Calculated properties

Crystal; Symmetry; Case; Theory; Remark; Result; measured
copper indium sulfide; #12; -; MACE-MPA-0+D3(BJ) (machine-learned potential); -; volume 22.4 Å³/atom; CuInS2 (I-42d): volume = 21.04 Å³/atom (diffraction)
In3BNP3; Cm; -; r2SCAN meta-GGA; -; formation energy -0.04 eV/atom; -
Nb4C2SiSn; #187; -; PET-OMAD-S (machine-learned potential); -; "elastic constant C44 122.6 GPa; Poisson's ratio (Hill average) 0.284; longitudinal speed of sound in a polycrystal 6.174 km/s; transverse speed of sound in a polycrystal 3.390 km/s; elastic Debye temperature 460.0 K"; -
antiperovskite Ca3SnO; Pm-3m; -; MACE-MPA-0 (machine-learned potential); -; formation energy -1.69 eV/atom; -
Zr2TiTe2; #63; -; r²SCAN+D3(BJ); -; formation energy -0.75 eV/atom; -
CaAl3; #225; -; DFT-LDA; -; lowest optical phonon at the zone centre (negative if imaginary) 185.8 cm⁻¹; -
Sn3TeSe5; #146; +1.5% equibiaxial strain in (0001); r²SCAN+rVV10+SOC; -; "energy relative to the unstrained cell 4.328 meV/atom; mean in-plane stress, positive in tension 1.647 GPa"; -
Sr3Ca3GeS8; R-3m; -; rev-vdW-DF2; -; formation energy -1.90 eV/atom; -
MgHf2In3; #123; -; WC; -; density of states within about 0.4 eV of the Fermi level 0.548 states/eV per atom; -
ScCoIr2B2; Cccm; +2% biaxial strain in the (010) plane, other dimensions held; GAM; -; "density of states within about 0.4 eV of the Fermi level 0.518 states/eV per atom; energy relative to the unstrained cell 15.54 meV/atom; mean in-plane stress, positive in tension 10.28 GPa"; -
ScCuSe2; #166; -; DFT-LDA; without LO-TO splitting; highest zone-center phonon frequency 346 cm-1; -
HgBe3Te4; #38; -; LDA+SOC; -; volume 24.2 Å³/atom; -
CsCl-type ruthenium aluminide; -; -; vdW-DF-cx; -; volume 13.3 Å³/atom; volume = 13.39 Å³/atom (diffraction)
NbCoNiAl; #216; pressurized to 4.5 GPa; DFT (PBEsol); -; volume 12.6 Å³/atom; -
CaAlAsO; #186; -; r2SCAN meta-GGA; -; volume 18.6 Å³/atom; -
B2 CoZr; Pm-3m; -; MS-B86bl; not the ground state; volume 16.4 Å³/atom; volume = 16.09 Å³/atom (diffraction)
InGaAl2P4; #111; under uniaxial strain of +2.4% in the [001] direction; r2SCAN meta-GGA; -; "energy relative to the unstrained cell 3.339 meV/atom; uniaxial stress, positive in tension 2.134 GPa"; -
CsRbLi2Te2; #99; -; r²SCAN+D3(BJ)-ATM; -; mean electron effective mass 0.27 m_e; -
CuAu2Ag6Sn3; #12; -; rev-vdW-DF2; doubtful: it includes the strain energy of another functional's geometry; formation energy 0.08 eV/atom; -
Cd2Mg2S3Te; #160; -; PET-OMAD-S+D3(BJ) (machine-learned potential); -; volume 24.9 Å³/atom; -
NaMgAs; P-6m2; -; mBEEF; -; formation energy -0.53 eV/atom; -
Sn2HfS2Se4; #156; -; PET-OMAD-S+D3(BJ) (machine-learned potential); -; bulk modulus 43 GPa; -
NaLiS2; #187; -; DFT (PBEsol); -; volume 19.7 Å³/atom; -
titanium trialuminide; #47; -; DFT (PBEsol); -; "density of states within about 0.2 eV of the Fermi level 0.544 states/eV per atom; shear modulus (Hill average) 73.32 GPa; Young's modulus (Hill average) 178.0 GPa; Poisson's ratio (Hill average) 0.214; longitudinal speed of sound in a polycrystal 7.754 km/s; transverse speed of sound in a polycrystal 4.677 km/s"; "TiAl3 (I4/mmm): Poisson's ratio = 0.18; TiAl3 (tI8, I4/mmm): shear modulus = 93 GPa (polycrystal, average of single-crystal constants); TiAl3 (I4/mmm): Young's modulus = 215 GPa"